Computed values

ordered In₀.₂₅Ga₀.₇₅BSe₂ (P3m1) by HSE06+D3 => calculated VBM–CBM gap 0.86 eV
delta-Ni₂Al₃ by WC => calculated VBM–CBM gap 0.00 eV
Y₂Ga₄AlBN₈ (Amm2) by HSE => calculated VBM–CBM gap 2.40 eV
Zn₅CdGeO₈ (Immm), in the Zn₅CdSnO₈ lattice by GGA-PBEsol => calculated VBM–CBM gap 0.43 eV
Ag₃BiTe₄ (C2/m) by HSE => calculated VBM–CBM gap 0.00 eV
ordered GaTe₀.₅Se₀.₅ (Ima2), +1.5% biaxial strain parallel to (001) by r²SCAN => calculated VBM–CBM gap 0.44 eV [lab value: GaTe0.5Se0.5 (alloy, monoclinic, C2/m): band gap = 1.8 eV (nanostructure, photoluminescence)]
C₈H₇BrO₂ (P-1) by GAM => calculated VBM–CBM gap 2.35 eV
Mg₂SnCdSe₄ (C2/m), +1.5% biaxial strain parallel to (010) by B3LYP => calculated VBM–CBM gap 1.18 eV
Zr₁₀PdPt (C2/m) by HSE => calculated VBM–CBM gap 0.00 eV
SrCa₂Te₃ (C2/m), atomic ordering with Immm symmetry by r²SCAN => calculated VBM–CBM gap 2.02 eV
FrKScAgCl₆ (F-43m) by r²SCAN => calculated VBM–CBM gap 3.61 eV
Ni6Al5Pb (Cmmm) by HSE => calculated VBM–CBM gap 0.00 eV
C₄H₁₀Cl₂N₁₀Zn (C2/c) by r²SCAN => calculated VBM–CBM gap 4.69 eV
CsNaGeF₆ (P312) by r²SCAN => calculated VBM–CBM gap 6.97 eV
ordered Mg₀.₂₅Hg₀.₇₅S₀.₂₅Se₀.₇₅ (P3m1) by HSE => calculated VBM–CBM gap 0.61 eV
PbZn₃Se₂Te₂ (Pmm2) by r2SCANh => calculated VBM–CBM gap 1.40 eV
Cd₄ZnHgSe₅Te (Cm), under uniaxial strain of +3% in the [001] direction by HSE => calculated VBM–CBM gap 0.87 eV
CsGeSb (P63mc), on the lattice of CsSnSb by TPSS => calculated VBM–CBM gap 0.00 eV
C14H10 (P21), at 1.5 GPa by HSE06+D3(BJ) => calculated VBM–CBM gap 3.47 eV
Mn6Si (R-3m) by r2SCAN+rVV10 => calculated VBM–CBM gap 0.00 eV
SrLa₂TaO₆ (R-3), in the SrLa₂RuO₆ lattice by GGA-PBEsol => calculated VBM–CBM gap 0.00 eV
TiMoReS₆ (P3m1), in the TiMoReSe₆ lattice by HISS => calculated VBM–CBM gap 0.00 eV
La₂S₂Te (R3m) by rev-vdW-DF2 => calculated VBM–CBM gap 1.33 eV
C2I4O2Pt2 (C2/c) by r2SCAN+D3(BJ) => calculated VBM–CBM gap 1.84 eV
In₂AlAs₂Sb (P-3m1) by HSE => calculated VBM–CBM gap 0.00 eV
Mo₃VSe₃Te₅ (P3m1), under 3 GPa pressure by PBEsol+DMFT => calculated VBM–CBM gap 0.00 eV
C₁₄H₁₂F₁₂I₂N₂ (P-1), under 6 GPa pressure by HISS => calculated VBM–CBM gap 5.51 eV
CaIrAlO6 (P-31c), on the lattice of BaIrAlO6 by MS2 (remark: doubtful: the gap is so narrow that the bands may be crossed or inverted) => calculated VBM–CBM gap 0.09 eV
RhFeNi₂O₆ (R3), 75% unlike-species pairs, R3 ordering by GGA-PBEsol (remark: doubtful) => calculated VBM–CBM gap 0.00 eV
BaSiOSe₂ (P2₁2₁2₁) by HSE => calculated VBM–CBM gap 4.16 eV
MgTi₂O₄ spinel (Fd-3m) by LAK => calculated VBM–CBM gap 0.00 eV
PbZrTi₂O₇ (P2₁/m) by HSE => calculated VBM–CBM gap 3.54 eV